WC predicts that a neutral missing molybdenum atom in ordered W0.5Mo0.5N in P3m1 (36-atom cell, μi = μi(pure element)) (remark: doubtful: it includes the strain energy of another functional's geometry) has an E_form of 2.01 eV.

DFT (LDA) gives a freestanding sheet of ordered W0.5Mo0.5S2 (remark: doubtful: it includes the strain energy of another functional's geometry) an E_form of -1.02 eV per atom.

DFT-PBEsol predicts that a gallium-on-lead substitution (next to 3 Se and 3 Te) in Pb3Se2Te in P-3m1 (16.7% Ga doping, in-plane biaxial strain of -1.5%, (0001) orientation (pseudocubic {111})) has an a of 4.324 Å, a lattice constant c of 10.62 Å, a mean distance between the dopant and its 6 nearest neighbours of 2.937 Å and a lattice volume change on a per-atom basis of -3.038 %.

SevenNet-0 (machine-learned potential) gives Cd3F2Br2Cl2 in Fmmm a volume per atom of 29.9 A^3/atom.

DFT-PBEsol predicts that NaLiMn2O4 in Pmm2 has an a of 2.829 Å, a unit cell dimension b of 4.740 Å and a lattice constant c of 6.040 Å.

DFT-PBE predicts that the (100) facet of Pb2SnSe2Te in Imm2 (8.7 Å slab) has an E_vac − E_CBM of 3.81 eV.

DFT-PBE gives a neutral missing tungsten atom in CsW3O9 in P6/mmm (cell size N_atoms = 26) a N(E) within ~0.4 eV of EF of 0.635 states/eV per atom.

DFT-PBE predicts that the (10-10) facet of hexagonal close-packed technetium (7.1 Å slab) has a work function of 4.53 eV. In the lab, Tc (P63/mmc) shows a work function of 4.58 eV (polycrystal).

DFT-PBEsol gives a neutral missing iridium atom (site 3 of 4) in Ir7Pt in Cmmm (cell size N_atoms = 32) a N(E) within ~0.4 eV of EF of 1.036 states/eV per atom.

DFT-PBEsol predicts that ZrSiC2 in R3m has a volume per atom of 13.1 A^3/atom.

DFT-PBE predicts that the (11-20) surface of Zn2SSe in R3m (5.9 Å film) has a mean NN distance of 2.335 Å, a z_max − z_min of the slab's atomic positions of 4.374 Å and a minimum interatomic distance of 2.277 Å.

DFT-r2SCAN predicts that a chlorine-on-phosphorus substitution in In2TeP in R-3m (1/7 substitution) has a N(E) within ~0.4 eV of EF of 0.256 states/eV per atom.

DFT-PBEsol predicts that Rb2KB2Ta3O12 in Amm2 (remark: doubtful) has a directional harmonic mean hole mass ⟨1/mh*⟩⁻¹ of 3.087 mₑ.

PET-MAD-S 1.6 (machine-learned potential) gives Cu2InGaSe4 in I-42m an incompressibility of 62 GPa.

rSCAN gives AgAuPdSn in Pmn21 a N(E) within ~0.2 eV of EF of 0.377 states/eV per atom.

BLYP predicts that a carbon-on-nitrogen substitution in Mg2SnSiN4 in I-4 (1/20 substitution) (remark: doubtful: it includes the strain energy of another functional's geometry) has a substitution energy of 3.53 eV.

PET-OMat-S (machine-learned potential) predicts that the (001) facet of scheelite-type strontium molybdate (9.1 Å slab) has a surface energy γ of 0.37 J m-2.

DFT (LDA) gives Ge4S2TeSe in Cm (remark: doubtful: it includes the strain energy of another functional's geometry) a mixing energy relative to Ge2SSe and Ge2STe in the Pmc21 structure of 9.066 meV atom⁻¹.

AM05 gives HfSnGe3SiN8 in Pm a volume per atom of 13.4 A^3/atom.

PBE+U gives In substituting for Co in FeCoC2O6 in R-3 (1 in 4) a total spin magnetic moment of the cell of 24 μB and a largest single-site spin moment (m_max) of 3.587 μB.

vdW-DF-C09 gives the (100) facet of silver copper sulfide in Cmcm (7.8 Å slab) (remark: doubtful: it includes the strain energy of another functional's geometry) a surface energy γ of 0.55 J m-2.

HSEsol predicts that a neutral missing tellurium atom (site 4 of 6) in BiSb3Te6 in Cm (cell size N_atoms = 30) has a calculated widest band gap in the vicinity of the Fermi level of 0.218 eV and a calculated highest occupied to lowest unoccupied eigenvalue gap of 0.218 eV. Experimentally, undoped BiSb3Te6 (alloy, R-3m) has a band gap of 0.17 eV (FTIR absorption edge).

rev-vdW-DF2 predicts that a neutral missing titanium atom in TiMoS2Te2 in P3m1 (cell size N_atoms = 24) has a N(E) within ~0.4 eV of EF of 0.263 states/eV per atom.

DFT-PBEsol gives a neutral Au vacancy in AuAlO2 in R-3m (28-atom cell) (remark: doubtful) a N(E) within ~0.4 eV of EF of 0.141 states/eV per atom.